In experiments on AgAlSe2 (I-42d), a = 5.956, c = 10.75 Å (chalcopyrite). With PBE0, we obtain for chalcopyrite AgAlSe₂ an a of 6.010 Å and a lattice constant c of 10.971 Å.

Experimentally, La3CuGeSe7 (P63) has a = 10.725 Å (hexagonal). Calculations on La3CuGeSe7 (P63) with r2SCAN+D3 yield an a of 10.709 Å and a lattice constant c of 6.148 Å.

Measurements on Nb3Br8 (R-3m) find a = 7.08, c = 38.975 Å (β). Calculations on β-Nb₃Br₈ with revTPSS (remark: it relaxed far from the starting structure) yield an a of 7.092 Å and a lattice constant c of 43.235 Å.

When Zn2PN3 (Cmc21) is measured, a = 9.418, b = 5.44, c = 4.948 Å (powder X-ray diffraction, on the paper's own axes). Calculations on wurtzite-derived Zn₂PN₃ with revPBE yield an a of 9.471 Å, a lattice parameter b of 5.537 Å and a lattice constant c of 5.012 Å.

As measured, ScIr2 (Fd-3m) has a = 7.348 Å (diffraction). Calculations on C15 ScIr2 (Fd-3m) with optB88-vdW yield an a of 7.400 Å.

Experiment gives FeSO4·H2O (C2/c) a = 7.086, b = 7.55 Å (295 K, synchrotron powder X-ray diffraction, on the paper's own axes). Calculations on kieserite-type FeSO₄·H₂O with r2SCAN0 yield an a of 6.958 Å, a lattice parameter b of 7.634 Å, a lattice constant c of 7.599 Å and a ∠(a, c) of 115.97 degrees.

In the lab, CdSO4 (Pmn21) shows a = 6.558, b = 4.698, c = 4.719 Å (diffraction, on the paper's own axes). With DFT (r2SCAN), we obtain for alpha-CdSO₄ (Pmn2₁) an a of 6.578 Å, a lattice parameter b of 4.712 Å and a lattice constant c of 4.741 Å.

Experimentally, Ni2Si (Pnma) has a = 4.992 Å (orthorhombic Pnma, Pnma setting, diffraction, on the paper's own axes). Calculations on delta-Ni₂Si with BLYP (remark: it relaxed far from the starting structure) yield an a of 5.847 Å, a lattice parameter b of 3.549 Å and a lattice constant c of 6.919 Å.